DFT results

When HgNa2S3SeSi (Cm, monoclinic) is calculated with M11, the calculated bandgap is 6.52 eV. We ran HSE on SnV (P213, cubic) (cell parameters taken from VGe) and found that its calculated bandgap is 0.00 eV. Experiment gives SnSe (orthorhombic GeS type, Pnma) at ambient pressure a band gap of 0.9 eV. When SnSe (I4/m) (at 1 GPa) is calculated with r²SCAN, the calculated bandgap is 0.96 eV. We ran HSE on LiOsSnV (F-43m, cubic) (cell parameters taken from LiNbOsSn) and found that its calculated bandgap is 0.80 eV. We ran WC on BiFPbSe2 (P4/nmm, tetragonal) and found that its calculated bandgap is 0.73 eV. When C12H12Br2Cl2CuN2 (P-1, triclinic) is calculated with HSE06+D3, the calculated bandgap is 2.90 eV. When C2H4N2S2 (P21/c, monoclinic) is calculated with HSE06+D3, the calculated bandgap is 3.27 eV. We ran r2SCAN+rVV10 on Bi5SbS4Te5 (P3m1) (-1% biaxial strain in the (0001) plane) and found that its calculated bandgap is 0.35 eV. When Ge4SSeSn4Te6 (P-1, triclinic) is calculated with GGA-PBEsol, the calculated bandgap is 0.00 eV. We ran RS-DDH on C2N2S (Pbca, orthorhombic) ((100) plane strained biaxially by +3%) and found that its calculated bandgap is 6.77 eV. We ran GGA-PBEsol on PbNb6O16 (Amm2) and found that its calculated bandgap is 1.67 eV. Experiment gives unstrained MgSiAs2 (I-42d) a band gap of 1.83 eV. When chalcopyrite magnesium silicon arsenide (+1.5% shear deformation between [100] and [001]) is calculated with TASK, the calculated bandgap is 2.12 eV.